DFT results

With r2SCAN, we obtain for Pd5CdAs [P4/mmm] a calculated electronic band gap of 0.00 eV.
Calculations on NaAgIn₂S₄ [I4̄] with vdW-DF3-opt2 yield a heat of formation of -0.72 eV/atom.
Calculations on PtTeClF [P1̄] with r2SCAN+rVV10 (remark: doubtful) yield a hole effective mass (harmonic mean over directions) of 1.756 mₑ.
Calculations on K₂PtTe₂ [Immm] with PBEsol yield a static εr of 11.5.
Calculations on Ca₂ScO₃ [Immm] with MACE-MPA-0 (machine-learned potential) yield a bulk elastic modulus of 104 GPa.
With MACE-MPA-0 (machine-learned potential), we obtain for L12 NbRh₃ a volume per atom of 15.0 Å³/atom. Experiment gives it a volume of 14.43 Å³/atom (diffraction).
Calculations on CdZn₂HgSe₃Te [Cm] with Stillinger-Weber (force field) yield a volume per atom of 26.7 Å³/atom.
Calculations on V₂Sn [I4/mmm] (-2% biaxial strain in the (100) plane) with HSE06 yield a lowest zone-center optical phonon frequency (negative if imaginary) of 186.7 cm⁻¹.
With HSE06, we obtain for KInRuH₆ [P312] (remark: without LO-TO splitting) a highest Γ-point phonon frequency of 1950 cm⁻¹.
Calculations on TlScF₆ [R3̄] (at 20 GPa) with r2SCAN (remark: without LO-TO splitting) yield a highest Γ-point phonon frequency of 629 cm⁻¹.
With HSE06, we obtain for Zr₂Mo [Fmmm] a volume per atom of 20.6 Å³/atom.
Calculations on GaAl₃As₃Bi [Pmm2] with M11 yield a calculated Eg^dir of 5.309 eV.
With PET-OMAD-S (machine-learned potential), we obtain for omega-Nb [P6/mmm] (-1.5% uniaxial strain along [1-100]) (remark: without LO-TO splitting) a highest Γ-point phonon frequency of 177 cm⁻¹.
Calculations on LiLu₂RuO₆ [P2₁/c] with SevenNet-l3i5 (machine-learned potential) yield a volume per atom of 11.2 Å³/atom.
Calculations on Zn₃Al [C2/m] (+2% biaxial strain in the (010) plane) with PBEsol yield a D(E) averaged from about 0.2 eV below to about 0.2 eV above EF of 0.299 states/eV per atom.
Calculations on NbCo₄Ag [F4̄3m] with rMS-RPBEl (remark: doubtful) yield a heat of formation of 0.00 eV/atom.
Calculations on PdPtSi [F4̄3m] with PBEsol yield a heat of formation of -0.72 eV/atom.
With HSE06, we obtain for Cd₅HgS₄Te₂ [P3m1] a calculated Eg^dir of 0.427 eV.
Calculations on Li3Sb [Fm-3m] with r2SCAN yield a volume per atom of 17.5 Å³/atom. Experiment gives it a volume of 17.64 Å³/atom (diffraction).
Calculations on YNiIn₂ [Cmcm] with PET-OMat-S (machine-learned potential) yield a volume per atom of 21.0 Å³/atom. Experiment gives YNiIn2 (Cmcm) a volume of 20.52 Å³/atom (diffraction).
Calculations on CsNaCdTe₂ [I4̄m2] with r2SCAN-L yield a hole effective mass (harmonic mean over directions) of 0.539 mₑ.
Calculations on Ti₃Se₂S₄ [C2/m] (at 4 GPa) with HSE06+D3(BJ) yield a calculated electronic band gap of 0.00 eV.
With DD-RSH-CAM, we obtain for InSnF₅ [Immm] (-0.75% biaxial strain in the (001) plane) a calculated electronic band gap of 4.78 eV.
Calculations on post-perovskite CaSnO₃ (+2% uniaxial strain along [100], other dimensions held) with r2SCAN0 yield a calculated Eg^dir of 5.227 eV.